Computed values

Task: estimate the r2SCAN result for LuMnNO (space group P4/mmm) (remark: not the ground state).
Answer: volume 12.2 Å³ per atom

When Ta3Au (Pm-3n) is measured, the volume is 17.78 Å³/atom (diffraction).
Q: What does TM give for A15 Ta3Au (space group Pm-3n, No. 223)?
A: The volume is 17.5 Å³ per atom.